Formula & Space group & System & Method & Remark & Result & expt. \\
\hline
Al4GeO8 & C2/m & (001) surface, 7.6 Å film & HSE06@PBE & - & calculated bandgap energy 3.40 eV & - \\
Mn1 Pt3 & - & film with its surfaces parallel to the (111) planes, about 9 Å thick, with Ta for the outermost Mn & PBE & - & vacuum work function 5.44 eV & - \\
(11-20)-oriented wurtzite InN surface & - & 7.2 Å film & PBE & - & surface energy σ 1.25 J/m² & - \\
Co2 Fe2 Mn2 Pd1 Pt1 & R3m, #160 & - & MACE-MPA-0 (machine-learned potential) & - & C44 51.08 GPa; highest zone-center phonon frequency of the computed cell 217.8 1/cm & - \\
(110)-oriented Co1 Hf2 Mn1 surface & P4/mmm, #123 & 4.4 Å film & LDA (VWN) & doubtful & DOS within ~0.2 eV of EF 1.745 states/eV per atom & - \\
(0001)-oriented dhcp Al surface & P63/mmc, #194 & 7.1 Å film & PBEsol & - & surface energy σ 0.93 J/m² & Al (Fm-3m): mean surface energy 0.98 J/m² (solid-vapor surface) \\
Re1 W6 & C2/m, #12 & - & r²SCAN & - & formation energy per atom 0.03 eV per atom & - \\
Heusler Ru2FeSn & - & - & PBEsol & - & DOS within ~0.4 eV of EF 0.727 states/eV per atom; electron spin polarization in an energy window around EF 22.89 %; max. atomic spin moment ms 3.038 μB & ordered moment 3.16 μB (for Fe, 15 K, neutron powder diffraction) \\